First-principles data

1. ZrTiCSe (P63mc, No. 186), Si on the C site (Si_C), 1 in 8: DFT (PBEsol) substitution energy 1.78 eV
2. Ca2HfIr3 (P63/mmc), (10-10) surface, 4.9 Å film: HSE06 hybrid DFT computed band gap 0.00 eV
3. PdAu2Sn4(110) slab (C2/m, No. 12), 11.7 Å film: vdW-DF3-opt1 (remark: doubtful: it includes the strain energy of another functional's geometry) surface energy 0.91 J/m²
4. SbSeCl, I on the Cl site (I_Cl) in a sheet, 1 in 12: r²SCAN+D3(BJ) substitution energy 0.47 eV
5. Co4Pt5Zn (P4/mmm), Fe substituting for Pt (site 1 of 3), 20% Fe: PBEsol+DMFT largest lasting moment of a d shell in the paramagnet 2.268 μB, largest instantaneous moment of a d shell 2.598 μB
6. CuAl2-type Cr2B, Ga on the B site (Ga_B), 1 in 8: r2SCAN meta-GGA density of states within about 0.4 eV of the Fermi level 0.798 states/eV per atom
7. SrCoSeO6(11-20) slab (P312, No. 149), 7.3 Å film: r²SCAN+rVV10 electron affinity 6.06 eV
8. ScGeO (P4/nmm), Se substituting for O, 1 in 8: HSE06 hybrid DFT density of states within about 0.4 eV of the Fermi level 0.181 states/eV per atom
9. SrNbO3 (R-3c, No. 167): DFT-LDA density of states within about 0.2 eV of the Fermi level 0.264 states/eV per atom
10. CaNiCuSi2 (I-4m2), neutral N interstitial, 25-atom cell, from the pure elements: MS-B86bl (remark: doubtful: it includes the strain energy of another functional's geometry) formation energy -0.54 eV
11. Mg3N2 (Ia-3, No. 206), Sn on the Mg site (Sn_Mg), 1 in 24: HSE06 hybrid DFT computed widest gap near the Fermi level 1.407 eV, computed gap between filled and empty levels 0.774 eV; vs expt.: undoped Mg3N2 (Ia-3): band gap 2.8 eV
12. SnTe2(110) slab (Pa-3, No. 205), 5.3 Å film: DFT-LDA (remark: doubtful: it includes the strain energy of another functional's geometry) surface energy 0.36 J/m²
13. ordered BaSb0.5As0.5 (Cm, No. 8): PET-OMat-S (machine-learned potential) volume 37.8 Å³ per atom
14. PdPtGe (P63mc, No. 186), Al on the Ge site (Al_Ge), 1 in 12: r2SCAN meta-GGA density of states within about 0.4 eV of the Fermi level 0.322 states/eV per atom
15. TiSi (Cmmm), (100) surface, 12.6 Å film: r2SCAN meta-GGA work function 3.84 eV
16. ZrIr2In (I4/mmm), Sn substituting for In, 1 in 8: r2SCAN meta-GGA density of states within about 0.4 eV of the Fermi level 0.246 states/eV per atom